First-principles data

According to r²SCAN, orthorhombic NiCo5Hf6 (Immm) has a ΔHf of -0.39 eV/atom. According to r²SCAN, monoclinic Sn5Ba4Ge2 (P2/m) has a (ρλ)_max (worst transport axis) of 36.8 ×10⁻¹⁶ Ω m². At the r2SCAN+SOC level, cubic AlRhRuMn (F-43m) shows a MAE/V of 1.73 MJ/m³ and an E_MCA of 0.58 meV per magnetic atom. At the r2SCAN+rVV10 level, Ba4As2O (Cmce) shows a minimum Ba–O interatomic distance of 2.59 Å and a minimum Ba–As interatomic distance of 3.26 Å. At the r2SCAN+U level, pyrochlore Mn2Tl2O7 shows a bandgap pressure coefficient αP of 18.0 meV/GPa, a calculated slope of Eg versus the natural logarithm of volume of -3.53 eV, a calculated direct band gap deformation potential ∂Eg,dir/∂ln V of -3.89 eV, a logarithmic derivative of the magnetic moment with respect to volume of 0.75 and a bulk modulus (K) of 196 GPa. According to r2SCAN+rVV10, monoclinic CaGeCl4 (C2) has an electron effective mass along b of 0.41 m_0, an effective mass of electrons at an angle of 16° to the crystallographic c axis of 1.2 m_0 and a conduction-band effective mass 16° off the bc-plane normal of 4.0 m_0. At the r2SCAN+rVV10 level, 3R-MoS2 (R3m) shows a shear elastic modulus of 39.4 GPa, an elastic modulus (E) of 96.3 GPa, a Poisson coefficient of 0.22, a density ρ of 4.91 g/cm3, a bulk modulus (K) of 38.7 GPa and a universal anisotropy of 5.6. Experiment gives it a density of 5.0098 g/cm³ (3R, single crystal) and a bulk modulus of 49 GPa (3-layer polytype, powder, 300 K, synchrotron X-ray diffraction). Experiment gives MoS2 (phase not stated) a Young's modulus of 270 GPa (single and few-layer). According to r²SCAN, Sr3Ni4Al2 (C2/m) has a density of states at the Fermi energy of 0.58 per eV per atom. At the HSE level, orthorhombic VCrCs2S4 (Fddd) shows a calculated energy gap of 1.12 eV. At the HSE level, orthorhombic Na5OI2Br (Immm) shows a calculated min. direct gap of 3.55 eV, a calculated energy gap including spin-orbit interaction of 3.47 eV and a calculated minimum vertical band gap in the presence of SOC of 3.47 eV. At the r²SCAN level, Ca5Cu2 (C2/c) shows a minimum Ca–Cu interatomic distance of 2.94 Å. At the r²SCAN level, monoclinic Ag2As3 (C2/m) shows an elastic stiffness constant C44 of 26.4 GPa, an elastic stiffness constant C55 of 23.8 GPa, an elastic stiffness constant C66 of 2.8 GPa, an elastic stiffness constant C15 of -15.9 GPa, an elastic stiffness constant C25 of -1.7 GPa and an elastic stiffness constant C35 of -3.6 GPa. At the HSE level, FeAlW2O8 (P-1) shows a calculated min. direct gap of 1.20 eV. At the r²SCAN level, orthorhombic Au2Ag8Pt (Immm) shows a (ρλ)_max (worst transport axis) of 14.4 ×10⁻¹⁶ Ω m². According to r2SCAN+rVV10, monoclinic AgLaTe2 (P21/c) has an elastic stiffness constant C44 of 27.9 GPa, an elastic stiffness constant C55 of 21.0 GPa, an elastic stiffness constant C66 of 26.9 GPa, an elastic stiffness constant C15 of 5.6 GPa, an elastic stiffness constant C25 of 2.6 GPa and an elastic stiffness constant C35 of 2.6 GPa. At the r²SCAN level, orthorhombic In4AgPtSr2 (Amm2) shows a shear elastic modulus of 25.5 GPa, an elastic modulus (E) of 65.5 GPa, a Poisson coefficient of 0.28, a density ρ of 7.68 g/cm3, a bulk modulus (K) of 47.6 GPa and a universal anisotropy of 0.87.